{"formula": "β-tin", "sg": "#141", "xc": "PET-MAD-S 1.6 (machine-learned potential)", "volume [Å³ per atom]": 27.6, "experiment": "volume 27.05 Å³/atom (diffraction)"}
{"formula": "CrGaS2I2", "case": "2D sheet", "xc": "MACE-MPA-0 (machine-learned potential)", "mean in-plane Young's modulus of the sheet [N/m]": 55.83}
{"formula": "ScGeSbTe4", "sg": "#160", "case": "ε_biax = -2% in the (0001) plane", "xc": "r²SCAN+rVV10", "remark": "doubtful", "density of states within about 0.2 eV of the Fermi level [states/eV per atom]": 0.070}
{"formula": "ordered CaTe0.5Se0.5", "sg": "#99", "case": "P4mm chemical order, 50% hetero-pairs", "xc": "PBEsol", "volume [Å³ per atom]": 28.4}
{"formula": "ordered In0.75Sc0.25N", "sg": "#156", "xc": "r2SCAN", "lowest optical phonon at the zone centre (negative if imaginary) [cm⁻¹]": 68.08}
{"formula": "ordered W0.5Mo0.5SeTe", "sg": "#156", "case": "(0001) biaxial strain, ε∥ = +2.25%, ε⊥ = 0", "xc": "r²SCAN+rVV10", "theoretical band gap [eV]": 0.28}
{"formula": "Zr7Nb2", "sg": "P-6m2", "xc": "PBE", "formation energy [eV per atom]": 0.08}
{"formula": "VRe3", "sg": "#65", "xc": "PET-OMat-S (machine-learned potential)", "volume [Å³ per atom]": 14.7}
{"formula": "ordered Ga0.75Al0.25Te0.125Se0.875", "sg": "#156", "case": "ε_biax = -1% in the (10-10) plane", "xc": "SevenNet-l3i5+D3(BJ) (machine-learned potential)", "volume [Å³ per atom]": 25.0}
{"formula": "WO3 (tungsten trioxide)", "sg": "#63", "xc": "r2SCAN", "remark": "doubtful", "hole mass (harmonic mean over directions) [m_e]": 1.574}
{"formula": "HfNb2TiO8", "sg": "Cmm2", "xc": "PW91", "remark": "doubtful", "density of states within about 0.4 eV of the Fermi level [states/eV per atom]": 0.490, "spin polarisation near the Fermi level [%]": 33.81}
{"formula": "TaSF2", "sg": "#123", "case": "ε_biax = +2% in the (001) plane", "xc": "PET-MAD-S 1.6 (machine-learned potential)", "volume [Å³ per atom]": 20.0}